| Crystal | Symmetry | Case | experimental value | Method | Result |
|---|---|---|---|---|---|
| Ti2Co5NiAl4 | I4/mmm, no. 139 | [001] axis strained uniaxially by +0.5% | - | r2SCAN | cell parameter a 4.109 angstrom; lattice parameter c 16.98 angstrom; density ρ 6.456 g/cm^3; mean NN distance 2.484 angstrom; shortest center-to-vertex distance in the Ti coordination polyhedron 2.485 angstrom; distance from titanium to the furthest atom in its first coordination sphere 2.506 angstrom |
| triclinic CuWO4 | P-1, no. 2 | - | a = 4.709, b = 5.845, c = 4.884 Å (triclinic cuproscheelite, powder x-ray diffraction, on the paper's own axes), density 7.5 g/cm³ (298 K) | r2SCAN | cell parameter a 4.691 angstrom; unit cell dimension b 4.897 angstrom; lattice parameter c 5.875 angstrom; density ρ 7.743 g/cm^3; mean NN distance 1.854 angstrom; shortest center-to-vertex distance in the Cu coordination polyhedron 1.916 angstrom |
| Bi2TeO6 | Aea2, no. 41 | -0.75% (001) biaxial strain | - | r2SCAN | cell parameter a 5.344 angstrom; unit cell dimension b 16.57 angstrom; lattice parameter c 5.415 angstrom; density ρ 8.886 g/cm^3; mean NN distance 2.047 angstrom; shortest center-to-vertex distance in the O coordination polyhedron 1.867 angstrom |
| Mg4Rh2PtAu | R-3m, no. 166 | +1% (0001) biaxial strain | - | r2SCAN | cell parameter a 4.465 angstrom; lattice parameter c 21.54 angstrom; density ρ 9.311 g/cm^3; mean NN distance 2.670 angstrom; shortest center-to-vertex distance in the Rh coordination polyhedron 2.667 angstrom; distance from rhodium to the furthest atom in its first coordination sphere 2.752 angstrom |
| Ni4Mo3WO16 | C2, no. 5 | - | - | r2SCAN | cell parameter a 9.148 angstrom; unit cell dimension b 11.33 angstrom; lattice parameter c 6.653 angstrom; density ρ 6.318 g/cm^3; mean NN distance 1.869 angstrom; ∠(a, c) of the conventional cell 132.8 deg |
| PdS | P63/mmc | -2% biaxial strain in the (0001) plane | unstrained PdS (tetragonal, P42/m): density 6.7 g/cm³ (298 K) | PBEsol | cell parameter a 3.515 angstrom; lattice parameter c 5.785 angstrom; density ρ 7.431 g/cm^3; mean NN distance 2.492 angstrom; shortest center-to-vertex distance in the Pd coordination polyhedron 2.492 angstrom; distance from palladium to the furthest atom in its first coordination sphere 2.892 angstrom |
| NbMoN2 | P-6m2, no. 187 | - | - | r2SCAN | cell parameter a 2.912 angstrom; lattice parameter c 5.701 angstrom; density ρ 8.604 g/cm^3; mean NN distance 2.195 angstrom |
| Sn2BiScSe2S3 | Cm, no. 8 | +3.6% (001) biaxial strain | - | HSE06 | cell parameter a 13.40 angstrom; unit cell dimension b 5.927 angstrom; lattice parameter c 9.515 angstrom; density ρ 4.792 g/cm^3; mean NN distance 2.602 angstrom; shortest center-to-vertex distance in the Sc coordination polyhedron 2.503 angstrom |
| NbS | P-6m2, no. 187 | [1-100] axis strained uniaxially by +1.5% | unstrained NbS (WC type, P-6m2): a = 3.32, c = 3.23 Å (S-poor, in equilibrium with Nb, X-ray powder diffraction) | r2SCAN | cell parameter a 3.335 angstrom; lattice parameter c 3.302 angstrom; density ρ 6.590 g/cm^3; mean NN distance 2.526 angstrom; shortest center-to-vertex distance in the S coordination polyhedron 2.526 angstrom; distance from sulfur to the furthest atom in its first coordination sphere 2.535 angstrom |
| CO2 | P42/mnm | at 3 GPa | CO2 (solid, Pa-3) at ambient pressure: density 1.56 g/cm³ (solid) | HSE06+D3 | cell parameter a 4.028 angstrom; lattice parameter c 4.540 angstrom; density ρ 1.984 g/cm^3; mean NN distance 1.160 angstrom; shortest center-to-vertex distance in the C coordination polyhedron 1.160 angstrom; distance from carbon to the furthest atom in its first coordination sphere 1.160 angstrom |
| wurtzite InSb | P6_3mc, no. 186 | [0001] axis strained uniaxially by +2.4% | InSb (P63mc): a = 4.571, c = 7.522 Å (nanostructure, X-ray diffraction); unstrained InSb (F-43m): density 5.775 g/cm³ (298 K) | r2SCAN | cell parameter a 4.605 angstrom; lattice parameter c 7.793 angstrom; density ρ 5.489 g/cm^3; mean NN distance 2.845 angstrom; shortest center-to-vertex distance in the In coordination polyhedron 2.845 angstrom; distance from indium to the furthest atom in its first coordination sphere 2.883 angstrom |
| CaMgPd2Si2 | P-3m1, no. 164 | - | - | r2SCAN | cell parameter a 4.235 angstrom; lattice parameter c 7.039 angstrom; density ρ 5.063 g/cm^3; mean NN distance 2.626 angstrom |
| Ca2Pt2GaSn3 | Cm, no. 8 | at 1 GPa | - | r2SCAN | cell parameter a 10.75 angstrom; unit cell dimension b 4.382 angstrom; lattice parameter c 7.327 angstrom; density ρ 8.625 g/cm^3; mean NN distance 2.775 angstrom; shortest center-to-vertex distance in the Ca coordination polyhedron 2.954 angstrom |
| Ba3SrMg4 | P4/mmm, no. 123 | [001] axis strained uniaxially by +1.5% | - | r2SCAN | cell parameter a 4.342 angstrom; lattice parameter c 17.24 angstrom; density ρ 3.049 g/cm^3; mean NN distance 3.727 angstrom; shortest center-to-vertex distance in the Ba coordination polyhedron 3.781 angstrom; distance from barium to the furthest atom in its first coordination sphere 4.440 angstrom |
| β-KrF2 | - | at 4 GPa | KrF2 (P42/mnm) at ambient pressure: a = 4.585, c = 5.827 Å (193 K); KrF2 (solid) at ambient pressure: density 3.24 g/cm³ | HSE06+D3 | cell parameter a 4.373 angstrom; lattice parameter c 5.439 angstrom; density ρ 3.890 g/cm^3; mean NN distance 1.865 angstrom; shortest center-to-vertex distance in the Kr coordination polyhedron 1.865 angstrom; distance from krypton to the furthest atom in its first coordination sphere 1.865 angstrom |
| Sc2Ti2O7 | Fd-3m, no. 227 | at 16 GPa | - | HSE06 | cell parameter a 9.577 angstrom; density ρ 4.502 g/cm^3; mean NN distance 1.943 angstrom; shortest center-to-vertex distance in the Sc coordination polyhedron 2.073 angstrom; distance from scandium to the furthest atom in its first coordination sphere 2.291 angstrom; relative change in volume ΔV/V_0 -6.350 % |